Q: What does HSE give for Rb2CuNbOTe3 (space group P2_1/c)?
A: The calculated smallest direct band-gap energy Eg,dir is 2.14 eV and the calculated energy gap including spin-orbit interaction is 2.05 eV.

Q: What does HSE give for BaMg2Bi2 (space group P-3m1)?
A: The calculated smallest direct band-gap energy Eg,dir is 1.06 eV.

Task: estimate the HSE result for Rb6OSeF2 (space group R-3).
Answer: calculated smallest direct band-gap energy Eg,dir 2.03 eV

Q: What does HSE give for Pd2Se3 (space group Pmmn)?
A: The calculated smallest direct band-gap energy Eg,dir is 1.02 eV.

Q: What does HSE give for MgNiO2 (space group I4_1/amd)?
A: The calculated smallest direct band-gap energy Eg,dir is 5.25 eV, the mass per unit volume is 5.22 g/cm3 and the energy relative to the most stable decomposition products is -1 meV per atom.

Q: What does HSE06+D3 give for BiCuP2Se6 (space group P-31c)?
A: The calculated smallest direct band-gap energy Eg,dir is 1.84 eV, the mass per unit volume is 5.78 g/cm3 and the energy relative to the most stable decomposition products is 7 meV per atom.
Measurements on it find a band gap of 1.2 eV (powder, 295 K, diffuse reflectance).

Task: estimate the HSE result for hexagonal BaTiO3 (space group P63/mmc).
Answer: calculated smallest direct band-gap energy Eg,dir 3.32 eV and calculated energy gap including spin-orbit interaction 3.32 eV
In experiments on BaTiO3 (P4mm), the smallest direct gap is 3.05 eV (298 K, optical absorption). In experiments on BaTiO3 (tetragonal perovskite), the band gap is 3.2 eV (approximate value).

Q: What does HSE give for NaSrScMoO6 (space group Pc)?
A: The calculated smallest direct band-gap energy Eg,dir is 3.26 eV and the calculated energy gap including spin-orbit interaction is 3.23 eV.

Q: What does HSE give for K2Sn2O3 (space group C2/m)?
A: The calculated smallest direct band-gap energy Eg,dir is 1.99 eV and the calculated energy gap including spin-orbit interaction is 1.79 eV.

Q: What does HSE give for GdSI (space group Pmmn)?
A: The calculated smallest direct band-gap energy Eg,dir is 3.58 eV.

Task: estimate the HSE result for Hf3SiO8 (space group I-42m).
Answer: calculated smallest direct band-gap energy Eg,dir 6.57 eV and calculated energy gap including spin-orbit interaction 6.31 eV

Task: estimate the HSE result for LaAl2As3 (space group Cmc2_1).
Answer: calculated smallest direct band-gap energy Eg,dir 1.05 eV and calculated energy gap including spin-orbit interaction 1.03 eV